| formula | space group | case | measured | theory | remark | result |
|---|---|---|---|---|---|---|
| BrNTi₂ | P-6m2, #187 | +1% biaxial strain in the (0001) plane | - | PET-OMat-S (machine-learned potential) | without LO-TO splitting | highest-frequency Γ mode without LO–TO splitting 417 1/cm |
| Na₃O₄V | I-42m, #121 | +1.6% biaxial strain in the (001) plane | - | DFT (PBE) | - | lowest zone-centre optic mode frequency (negative when imaginary) 139.5 1/cm; direction-averaged optical dielectric constant 2.640; directionally averaged long-wavelength refractive index 1.625; extraordinary minus ordinary refractive index -0.007 |
| Mo₃S₈W | P-6m2, #187 | - | - | rev-vdW-DF2 | - | heat of formation -1.02 eV atom⁻¹ |
| Pb2TiZrO6 | I4mm | - | - | r2SCAN meta-GGA | doubtful: it includes the strain energy of another functional's geometry | heat of formation -2.68 eV atom⁻¹ |
| NiAs-type MnSe | P6₃/mmc, #194 | +2% biaxial strain in the (0001) plane, other dimensions held | - | DFT (PBE) | - | mean nearest-neighbour (NN) spacing 2.708 angstrom; smallest first-neighbour distance of manganese 2.708 angstrom; first-shell Mn bond distance (max.) 2.708 angstrom |
| HfTeSe | - | sheet | - | DFT-LDA | - | WF 5.00 eV |
| MnO₂Zn | Pm, #6 | on the lattice of CoZnO2 | - | DFT (PBEsol) | - | mean nearest-neighbour (NN) spacing 1.933 angstrom; average nearest-neighbor distance at the 4-coordinate Mn site 1.969 angstrom |
| HfO₆Sr₂Ti | Amm2, #38 | -2.4% biaxial strain in the (001) plane, other dimensions held | - | MACE-MPA-0+D3(BJ) (machine-learned potential) | - | strain energy Es 19.47 meV atom⁻¹; mean in-plane normal stress in the tension-positive convention -10.51 GPa |
| CaGeSb₂Zn | P-6m2, #187 | - | - | PET-MAD-S 1.6 (machine-learned potential) | - | heat of formation -0.32 eV atom⁻¹ |
| orthorhombic BaO₃Ti | - | +0.5% biaxial strain in the (001) plane | unstrained BaO3Ti (Amm2): volume 12.87 Å³/atom (diffraction) | PET-OMAD-S (machine-learned potential) | - | average volume per atom 12.9 A^3/atom |
| PtNi3Si4 | R3 | -3% biaxial strain in the (0001) plane | - | DFT (PBE) | - | average volume per atom 12.2 A^3/atom |
| AlAs₅Ga₄ | Imm2, #44 | -0.75% uniaxial strain along [100] | - | PBE+D3 | - | orientationally averaged effective hole mass (harmonic average) 0.097 m_e |
| CuAu-type BiLi | - | at 1 GPa | - | r2SCAN meta-GGA | doubtful | average DOS within approximately ±0.2 eV of the Fermi level 0.304 states/eV per atom |
| Al₅As₂InN₄ | Cm, #8 | +1.2% uniaxial strain along [001] | - | DFT (PBEsol) | - | a-axis lattice constant 12.65 angstrom; b lattice parameter 3.451 angstrom; lattice parameter c 8.306 angstrom; mass density 4.314 g/cm3; mean nearest-neighbour (NN) spacing 2.026 angstrom; smallest first-neighbour distance of indium 2.131 angstrom |
| GaInO₃ | Cm, #8 | +2% uniaxial strain along [001] | unstrained GaInO3 (P63/mmc): volume 11.42 Å³/atom (diffraction) | DFT (PBEsol) | - | average volume per atom 11.9 A^3/atom |
| MgRhP2 | R3m | - | - | SevenNet-l3i5 (machine-learned potential) | - | average volume per atom 20.7 A^3/atom |
| Mo₂W₅ | Fmmm, #69 | +1.2% uniaxial strain along [010] | - | vdW-DF2 | - | average DOS within approximately ±0.2 eV of the Fermi level 0.555 states/eV per atom |
| CGeSn₂ | P-4m2, #115 | - | - | PBEsol+SOC | - | average DOS within approximately ±0.2 eV of the Fermi level 0.104 states/eV per atom |
| Al₃AuLa | I4mm, #107 | - | - | DFT (PBEsol) | - | average volume per atom 20.4 A^3/atom |
| GeSb₂Se₄ | I-4m2, #119 | at 0.5 GPa | - | DFT-LDA | - | calculated Eg 0.00 eV |
| PtCoB2 | I-4m2 | +1% biaxial strain in the (001) plane | - | CHGNet 0.3.0 (machine-learned potential) | - | average volume per atom 9.5 A^3/atom |
| Ga₂Re | P6₃/mmc, #194 | - | - | PET-OMAD-S (machine-learned potential) | - | average volume per atom 15.9 A^3/atom |
| Cu₄ScY₃ | Im-3m, #229 | -1% biaxial strain in the (111) plane | - | DFT (PBEsol) | - | calculated Eg 0.00 eV |
| SbAl2NP2 | I-4m2 | - | - | PET-OMAD-S (machine-learned potential) | without LO-TO splitting | highest-frequency Γ mode without LO–TO splitting 523 1/cm |